DFT results

Formula & Symmetry & Theory & Result & experiment \\
\hline
Fe$_{2}$W$_{3}$O$_{12}$ & Pm & r2SCAN+U & max. atomic moment 4.03 μB; spontaneous magnetization 0.00 T; energy change from FM to the most stable non-FM ordering -3 meV per magnetic atom & - \\
CaZn2Sn2 & I4/mmm & DFT (r2SCAN) & calculated band gap 0.0 eV & - \\
CeFeCoP2 & I-4m2 & DFT (r2SCAN) & modulus of rigidity 91.1 GPa; Young's modulus E 217 GPa & - \\
BaAg$_{2}$ & Fd-3m & DFT-PBE & cell volume per atom 27 Å³/atom & BaAg2 (Imma): volume = 28.16 Å³/atom (diffraction) \\